DFT results

## TaNb3P4 (tantalum niobium phosphide) in Pmm2, no. 25
r²SCAN results
remark: doubtful: it includes the strain energy of another functional's geometry
enthalpy of formation: -0.83 eV atom⁻¹

## GaAl3Sb4 in Amm2
PET-OMat-S (machine-learned potential) results
Debye temperature from elastic constants: 271.4 K

## Mn-Fe-Co-Ni compound MnFeCoNi in P2/m, no. 10
MEAM (force field) results
bulk elastic modulus: 183 GPa

## Cs2HfCl6 in Fm-3m, -1.5% biaxial strain in the (110) plane
GGA-PBEsol results
remark: doubtful
electron band mass: 1.83 m_0

## Cd5S3Se2 in I-4m2, no. 119
DFT-LDA results
remark: doubtful: it includes the strain energy of another functional's geometry
enthalpy of formation: -0.60 eV atom⁻¹

## hexagonal cadmium selenide
GGA-PBE results
volume per atom: 30.1 Å³/atom
measured: volume 28.05 Å³/atom (diffraction)

## HfZrC2 in P4/mmm
r²SCAN results
density of electronic states g(E) within roughly 0.2 eV on either side of the Fermi level: 0.123 states/eV per atom

## YScIn2N4 (yttrium scandium indium nitride) in Fmmm, no. 69, +3% uniaxial strain parallel to [010]
PET-OMat-S (machine-learned potential) results
strain energy per atom: 6.172 meV atom⁻¹
axial stress under uniaxial loading (tensile positive): 4.840 GPa

## BiSbS3, nanosheet, biaxially strained in plane by +1.5%
GGA-PBE results
electron band mass: 0.15 m_0

## Ti2ZrS3Se3 in P3m1, no. 156, +1.5% uniaxial strain parallel to [1-100]
rev-vdW-DF2 results
remark: doubtful
density of electronic states g(E) within roughly 0.2 eV on either side of the Fermi level: 0.221 states/eV per atom

## baddeleyite-type TiO2 in P21/c
MACE-MPA-0 (machine-learned potential) results
volume per atom: 10.0 Å³/atom
measured: volume 8.68 Å³/atom (diffraction)

## Cr6RuCoN2 (chromium ruthenium cobalt nitride) in P4/mmm, no. 123
SevenNet-l3i5 (machine-learned potential) results
elastic tensor component C44: 25.89 GPa

## Hg2Cd5S6Te in R3m
PET-OMat-S (machine-learned potential) results
frequency of the lowest Γ-point optical mode (negative values denote imaginary frequencies): 18.96 cm⁻¹

## GaAl5Sb6 in P3m1
PET-OMAD-S (machine-learned potential) results
volume per atom: 29.0 Å³/atom

## LuSi2TaO8 in I-4, no. 82
GGA-PBE results
volume per atom: 9.9 Å³/atom

## zinc-blende tantalum monocarbide, pressure: 3 GPa
GGA-PBEsol results
bulk elastic modulus: 250 GPa
measured: TaC (Fm-3m) at ambient pressure: bulk modulus 330 GPa (298 K, isothermal)